Calculated properties

* CrOsP [Pnma]: r2SCAN largest atomic magnetic moment 2.98 μ_B, spontaneous magnetization 0.00 T, energy of the lowest non-ferromagnetic order relative to the ferromagnetic state -238 meV per magnetic atom
* Au$_2$TcI$_6$ [C2/m]: r2SCAN+rVV10 largest atomic magnetic moment 2.03 μ_B, spontaneous magnetization 0.00 T, energy of the lowest non-ferromagnetic order relative to the ferromagnetic state -9 meV per magnetic atom
* K$_2$Cr$_3$SbO$_8$ [C2/m]: r2SCAN+U largest atomic magnetic moment 2.46 μ_B, spontaneous magnetization 0.00 T, energy of the lowest non-ferromagnetic order relative to the ferromagnetic state -5 meV per magnetic atom
* FePdOCl3 [P21/m]: HSE06 largest atomic magnetic moment 3.95 μ_B, spontaneous magnetization 0.00 T
* tetragonal CuCr$_2$O$_4$ [I4$_1$/amd]: r2SCAN largest atomic magnetic moment 2.30 μ_B, spontaneous magnetization 0.00 T, energy of the lowest non-ferromagnetic order relative to the ferromagnetic state -1.3 meV per magnetic atom; vs measured: ordered moment = 2.61 μB (for Cr, the total of its ferrimagnetic and antiferromagnetic components, at 2 K, by neutron diffraction, on a powder), saturation moment per atom = 0.071 μB (tetragonally distorted normal spinel)
* Cr3F7 [C2/m]: r2SCAN+U largest atomic magnetic moment 2.91 μ_B, spontaneous magnetization 0.00 T, energy of the lowest non-ferromagnetic order relative to the ferromagnetic state -64.2 meV per magnetic atom
* V$_2$Ni$_3$Pt$_3$ [R$\bar{3}$m]: r2SCAN largest atomic magnetic moment 1.56 μ_B, spontaneous magnetization 0.06 T, absolute spin polarisation at the Fermi level 34 %, energy of the lowest non-ferromagnetic order relative to the ferromagnetic state -4 meV per magnetic atom
* Fe$_2$NiGa inverse Heusler alloy: r2SCAN largest atomic magnetic moment 2.86 μ_B, spontaneous magnetization 1.32 T, absolute spin polarisation at the Fermi level 11 %, energy of the lowest non-ferromagnetic order relative to the ferromagnetic state 101 meV per magnetic atom; vs measured: saturation moment per atom = 1.222 μB (inverse Heusler, Hg2CuTi type, SQUID magnetometry)
* LuYCo$_{10}$ [P6/mmm]: PBE largest atomic magnetic moment 1.59 μ_B, spontaneous magnetization 1.02 T, absolute spin polarisation at the Fermi level 81 %, energy of the lowest non-ferromagnetic order relative to the ferromagnetic state 58 meV per magnetic atom
* RbMn2Zn2As3 [R-3m]: r2SCAN+rVV10 largest atomic magnetic moment 3.98 μ_B, spontaneous magnetization 0.00 T, energy of the lowest non-ferromagnetic order relative to the ferromagnetic state -276 meV per magnetic atom
* YCoC$_2$H [Amm2]: r2SCAN largest atomic magnetic moment 0.55 μ_B, spontaneous magnetization 0.00 T, absolute spin polarisation at the Fermi level 0.0 %, energy of the lowest non-ferromagnetic order relative to the ferromagnetic state -23 meV per magnetic atom
* KNaOs$_2$O$_6$ [Imma]: r2SCAN largest atomic magnetic moment 1.12 μ_B, spontaneous magnetization 0.00 T
* Cs$_3$Zr$_2$Cl$_9$ [R$\bar{3}$]: r2SCAN+rVV10 (remark: the magnetic order is undecided) largest atomic magnetic moment 0.46 μ_B, spontaneous magnetization 0.03 T
* FeGe2I6 [C2/m]: r2SCAN+rVV10 largest atomic magnetic moment 3.36 μ_B, spontaneous magnetization 0.15 T, energy of the lowest non-ferromagnetic order relative to the ferromagnetic state 1 meV per magnetic atom
* Ba$_2$Zn$_2$GaGe [P$\bar{6}$m2]: r2SCAN largest atomic magnetic moment 0.05 μ_B, spontaneous magnetization 0.01 T, absolute spin polarisation at the Fermi level 28 %, energy of the lowest non-ferromagnetic order relative to the ferromagnetic state 7 meV per magnetic atom
* GdPdZnGa$_3$ [Cmcm]: r2SCAN+rVV10 largest atomic magnetic moment 7.09 μ_B, spontaneous magnetization 0.00 T, absolute spin polarisation at the Fermi level 0.0 %, energy of the lowest non-ferromagnetic order relative to the ferromagnetic state -17 meV per magnetic atom
* Zn$_2$MnO$_3$ [Cm]: r2SCAN+U largest atomic magnetic moment 4.00 μ_B, spontaneous magnetization 0.00 T, energy of the lowest non-ferromagnetic order relative to the ferromagnetic state -82 meV per magnetic atom
* La$_2$MnPdO$_6$ [P2$_1$/c]: PBE largest atomic magnetic moment 2.40 μ_B, spontaneous magnetization 0.26 T, absolute spin polarisation at the Fermi level 19 %, energy of the lowest non-ferromagnetic order relative to the ferromagnetic state 3 meV per magnetic atom
* KNiFeF$_6$ [P4$_2$/mmc]: PBE largest atomic magnetic moment 3.79 μ_B, spontaneous magnetization 0.00 T
* Li$_2$UPt$_2$ [I4/mmm]: r2SCAN largest atomic magnetic moment 2.18 μ_B, spontaneous magnetization 0.00 T, absolute spin polarisation at the Fermi level 0.0 %, energy of the lowest non-ferromagnetic order relative to the ferromagnetic state -47 meV per magnetic atom
* MnH2F4 [Fdd2]: r2SCAN+U largest atomic magnetic moment 4.27 μ_B, spontaneous magnetization 0.00 T, energy of the lowest non-ferromagnetic order relative to the ferromagnetic state -11 meV per magnetic atom
* Mn$_2$GeO$_6$ [P$\bar{3}$1m]: r2SCAN largest atomic magnetic moment 2.39 μ_B, spontaneous magnetization 0.00 T, energy of the lowest non-ferromagnetic order relative to the ferromagnetic state -25 meV per magnetic atom
* MnMo$_2$O$_4$ [P2]: r2SCAN largest atomic magnetic moment 3.88 μ_B, spontaneous magnetization 0.00 T, energy of the lowest non-ferromagnetic order relative to the ferromagnetic state -416 meV per magnetic atom
* U$_8$P$_3$S$_4$ [R$\bar{3}$m]: r2SCAN (remark: the magnetic order is undecided) largest atomic magnetic moment 2.40 μ_B, spontaneous magnetization 0.76 T, absolute spin polarisation at the Fermi level 15 %, energy of the lowest non-ferromagnetic order relative to the ferromagnetic state 2 meV per magnetic atom
* K$_2$CoI$_4$ [P$\bar{4}$2$_1$c]: r2SCAN largest atomic magnetic moment 2.48 μ_B, spontaneous magnetization 0.10 T, energy of the lowest non-ferromagnetic order relative to the ferromagnetic state 0.0 meV per magnetic atom
* Mn2TaAs2F3 [Amm2]: r2SCAN+rVV10 largest atomic magnetic moment 3.89 μ_B, spontaneous magnetization 0.00 T, absolute spin polarisation at the Fermi level 0.0 %, energy of the lowest non-ferromagnetic order relative to the ferromagnetic state -50 meV per magnetic atom
* CdCl2-type NiCl2 [R-3m]: r2SCAN largest atomic magnetic moment 1.59 μ_B, spontaneous magnetization 0.00 T, energy of the lowest non-ferromagnetic order relative to the ferromagnetic state -1 meV per magnetic atom; vs measured: ordered moment = 2.11 μB (CdCl2 type, for Ni)
* RbMnF5 [P4/mmm]: r2SCAN+U largest atomic magnetic moment 2.44 μ_B, spontaneous magnetization 0.00 T, energy of the lowest non-ferromagnetic order relative to the ferromagnetic state -8.4 meV per magnetic atom
* natisite-type Li$_2$VSiO$_5$: r2SCAN+U (remark: the magnetic order is undecided) largest atomic magnetic moment 0.71 μ_B, spontaneous magnetization 0.00 T, energy of the lowest non-ferromagnetic order relative to the ferromagnetic state 0.0 meV per magnetic atom; vs measured: ordered moment = 0.55 μB (powder, for V, 1.5 K, polarised neutron diffraction)
* CoO2 [Pnnm]: r2SCAN+rVV10 largest atomic magnetic moment 0.55 μ_B, spontaneous magnetization 0.46 T, absolute spin polarisation at the Fermi level 100 %, energy of the lowest non-ferromagnetic order relative to the ferromagnetic state 41 meV per magnetic atom
* TiTaMoO$_6$ [P$\bar{3}$1m]: r2SCAN+U largest atomic magnetic moment 1.72 μ_B, spontaneous magnetization 0.35 T
* NaBaMnRuO$_6$ [F$\bar{4}$3m]: r2SCAN largest atomic magnetic moment 2.36 μ_B, spontaneous magnetization 0.01 T, absolute spin polarisation at the Fermi level 53 %